DFT results

Compound; Space group; Method; Mean atomic volume [Å³ per atom]; measured
CaZn2(AsO4)2; P-1; DFT (r2SCAN); 13.6; -
HfCoCuAl; F-43m; DFT (r2SCAN); 14.3; -
PbCmV2O8; I-4m2; DFT (r2SCAN); 14.2; -
Ca2TeSe; P4/mmm; r2SCAN+rVV10; 29.0; -
SrCaCu2Ge2; P-3m1; DFT (r2SCAN); 21.9; -
Sc5Mg2Ag2Zn; P4/mbm; DFT (r2SCAN); 22.1; -
LaNiAlN; P4/nmm; DFT (r2SCAN); 16.1; -
La2Ag3Zn4Ga; P-4m2; DFT (r2SCAN); 20.7; -
RbVO2(SO4); P2_12_12_1; DFT (r2SCAN); 15.0; -
Eu2BN2I; R-3m; DFT (r2SCAN); 22.3; -
Na6O(AsO4)I; F-43m; DFT (r2SCAN); 17.1; -
AgRuO4; P-1; DFT (r2SCAN); 12.6; -
YRhH6; R-3m; DFT (r2SCAN); 8.2; -
NdCo2Ge2; I4/mmm; DFT (r2SCAN); 16.6; -
KAlB14; Imma; DFT (r2SCAN); 8.1; -
Mg3Pt2; P-3m1; DFT (r2SCAN); 18.4; -
Y6C3Se2; C2/m; DFT (r2SCAN); 21.4; -
Li2Tl; Cmcm; DFT (r2SCAN); 18.9; -
CrNi6Ga; P4/mmm; DFT (r2SCAN); 11.0; -
La2SnCl2; P-3m1; r2SCAN+rVV10; 30.5; -
BaAg2BS4; I-42m; DFT (r2SCAN); 20.6; -
C5H3ClCuN2O2; Pbcm; r2SCAN+rVV10; 11.3; volume = 11.73 Å³/atom (298 K, diffraction)
Ba8Pt2Ag3; C2/m; DFT (r2SCAN); 45.2; -
RbNa(SH)2; I4/m; DFT (r2SCAN); 21.1; -